Calculated properties

Task: estimate the r2SCAN meta-GGA result for Mn2Rh2C (P4/mmm).
Answer: density 8.45 g/cm^3, decomposition energy ΔEd (compound minus competing phases) 156 meV per atom, cohesive energy 5.17 eV atom⁻¹ and electronic density of states at the Fermi level N(EF) 0.41 per eV per atom

Q: What does r2SCAN+rVV10 give for ZnGaAlSe4 (I-4)?
A: The mean atomic volume is 23.7 Å3/atom.

Q: What does AMSET (on r2SCAN's bands) give for monoclinic S7Te (P21/c, No. 14) (light: 450, lifetime: 1, gap: HSE06, bands: semilocal, shift: -0.3) (remark: with an input set by hand)?
A: The electron mobility in the cell is 15.9 cm2/V·s and the hole mobility μp in the solar cell is 4.5 cm2/V·s.

Q: What does r2SCAN+U give for orthorhombic Fe2NiO4 (Pmma, No. 51)?
A: The largest atom-resolved magnetic moment is 3.95 Bohr magnetons, the saturation magnetisation μ_0M_s is 0.32 T and the energy gain of the FM state over the most stable alternative spin configuration is -194 meV per magnetic atom.
In experiments on Fe2NiO4 (Fd-3m), the ordered moment is 4.73 μB (for Fe, octahedral site, neutron diffraction). In experiments on Fe2NiO4 (spinel, Fd-3m), the saturation magnetisation is 0.34 T (saturation).

Task: estimate the HSEsol result for 2H-Ge.
Answer: mean atomic volume 22.3 Å3/atom
In experiments on Ge (Fd-3m), the volume is 22.64 Å³/atom (298 K, diffraction).

Q: What does r2SCAN meta-GGA give for orthorhombic Fe10Si2Sm (Immm, No. 71)?
A: The shear modulus is 79 GPa and the Young's modulus is 198 GPa.

Task: estimate the HSEsol result for triclinic AgF13Hg2Si2 (P-1, No. 2).
Answer: calculated minimum direct energy gap 3.22 eV, calculated energy gap including spin-orbit interaction 3.15 eV, density 4.93 g/cm^3 and decomposition energy ΔEd (compound minus competing phases) 29 meV per atom

Task: estimate the r2SCAN meta-GGA result for cubic CoLiSbSc (F-43m, No. 216).
Answer: ΔEf -0.55 eV atom⁻¹

Task: estimate the G0W0 from HSE06 with spin-orbit coupling result for monoclinic BiCdInTe (P2/m, No. 10) (start: HSE06).
Answer: classification margin from one-shot GW 0.63 eV, E_inv (G0W0, negative for inverted bands) 0.63 eV and lasting inversion energy from one-shot GW 0.63 eV

Task: estimate the r2SCAN+rVV10 result for triclinic As4Br2Hg3O12 (P-1, No. 2).
Answer: density 6.35 g/cm^3, decomposition energy ΔEd (compound minus competing phases) 25 meV per atom and cohesive energy 3.54 eV atom⁻¹

Task: estimate the r2SCAN+D4 result for rhombohedral Hg3Sb2Se3 (R3m, No. 160).
Answer: density 7.51 g/cm^3, decomposition energy ΔEd (compound minus competing phases) 119 meV per atom and electronic density of states at the Fermi level N(EF) 0.23 per eV per atom

Q: What does r2SCAN meta-GGA give for tetragonal Ge2Mo3 (I-42m, No. 121) (no spin)?
A: The density is 9.26 g/cm^3, the cohesive energy is 4.98 eV atom⁻¹ and the electronic density of states at the Fermi level N(EF) is 0.417 per eV per atom.

Task: estimate the r2SCAN+rVV10 result for triclinic Bi2SiTa3 (P-1, No. 2).
Answer: density 12.31 g/cm^3, decomposition energy ΔEd (compound minus competing phases) 64 meV per atom, cohesive energy 6.08 eV atom⁻¹ and electronic density of states at the Fermi level N(EF) 0.36 per eV per atom

Q: What does r2SCAN meta-GGA give for NiCoSe4 (Pnma) (remark: the magnetic order is undecided)?
A: The magnetization M is 0.00 μB/atom.

Task: estimate the HSE06 hybrid DFT result for hexagonal KLaO6ReTc (P-6m2, No. 187).
Answer: mean atomic volume 12.8 Å3/atom

Q: What does r2SCAN meta-GGA give for hexagonal CuMn3Ta2 (P63/mmc, No. 194)?
A: The bulk modulus K is 123 GPa.

Q: What does r2SCAN+rVV10 give for orthorhombic ordered ZnTe0.6Se0.4 (P2221, No. 17)?
A: The density is 5.60 g/cm^3, the decomposition energy ΔEd (compound minus competing phases) is 14 meV per atom and the cohesive energy is 2.77 eV atom⁻¹.

Q: What does r2SCAN meta-GGA give for ZrV2O5 (Cmcm)?
A: The density is 4.61 g/cm^3, the decomposition energy ΔEd (compound minus competing phases) is 66 meV per atom and the cohesive energy is 6.65 eV atom⁻¹.

Task: estimate the r2SCAN meta-GGA result for the (112) surface of HfZn3 (Cmcm).
Answer: surface formation energy 1.57 J/m²

Q: What does HSE06 hybrid DFT give for trigonal Cl6Li2Tc (P-31m, No. 162)?
A: The calculated Eg is 2.77 eV.

Q: What does r2SCAN+rVV10 give for tetragonal AsCuInO5 (P4/nmm, No. 129)?
A: The density is 5.42 g/cm^3, the decomposition energy ΔEd (compound minus competing phases) is 310 meV per atom, the cohesive energy is 4.15 eV atom⁻¹ and the electronic density of states at the Fermi level N(EF) is 0.21 per eV per atom.

Q: What does r2SCAN+rVV10 give for cubic Ga2O7Ru (Pa-3, No. 205)?
A: The mean atomic volume is 13.2 Å3/atom.

Q: What does r2SCAN meta-GGA give for a (0001) slab of trigonal CMo2 (P-31m, No. 162)?
A: The surface formation energy is 2.98 J/m².

Task: estimate the HSE06 hybrid DFT result for tetragonal ordered Mg0.5Hg0.5Se (I-42d, No. 122).
Answer: calculated minimum direct energy gap 1.69 eV